{"compound": "chalcopyrite zinc tin arsenide", "system": "Ag on the Zn site, sublattice concentration 1/8", "experiment": "undoped ZnSnAs2 (I-42d): band gap 0.75 eV", "method": "HSE", "calculated width of the largest electronic gap close to EF [eV]": 0.435, "calculated gap between the highest occupied and lowest unoccupied levels [eV]": 0.000}
{"compound": "MnAl", "space_group": "Pm-3m", "experiment": "MnAl (τ, P4/mmm): ordered moment 1.94 μB (for Mn)", "method": "r²SCAN+rVV10", "DOS within ~0.2 eV of EF [states/eV per atom]": 0.522, "⟨vF⟩ [10⁵ m/s]": 5.375, "spin polarisation of the electronic states near the Fermi level [%]": -37.42, "maximum spin magnetic moment on a single atom [μ_B]": 3.295}
{"compound": "magnesium germanium nitride(110)", "space_group": "I-42d", "system": "t_film = 8.3 Å", "method": "revTPSS", "IP [eV]": 5.31}
{"compound": "RbHgBiBr6(11-20)", "space_group": "P312", "system": "t_film = 14.6 Å", "method": "HSEsol", "calculated smallest valence-to-conduction band gap at the same k-point [eV]": 3.613}
{"compound": "ZrNbN(100)", "space_group": "P4/nmm", "system": "t_film = 9.9 Å", "method": "r²SCAN+rVV10", "surface energy γ [J/m2]": 2.62}
{"compound": "SrGeO3", "space_group": "Pm-3m", "system": "Ta substituting for Sr, 1 in 8", "method": "MACE-MPA-0+D3(BJ) (machine-learned potential)", "energy of substitution [eV]": 3.85}
{"compound": "Na4CoO4", "space_group": "P-1", "method": "r²SCAN", "remark": "not the ground state", "calculated width of the largest electronic gap close to EF [eV]": 1.349, "calculated gap between the highest occupied and lowest unoccupied levels [eV]": 1.349}
{"compound": "MnFe4PtNi4", "space_group": "P4mm", "system": "(110) surface, 7.2 Å film", "method": "HSE", "magnetization M [μB/atom]": 2.04}